First-principles data

WNb$_2$Mo$_3$Co$_7$ (space group R3m, no. 160) (-0.75% biaxial strain in the (11-20) plane) was studied in MACE-MPA-0 (machine-learned potential), where its volume equals 13 Å³ per atom.

SrTiO3 (space group R3m) was studied in PBE+rVV10L, where its volume equals 12 Å³ per atom. Measurements on SrTiO3 (Pm-3m) find a volume of 11.91 Å³/atom (diffraction).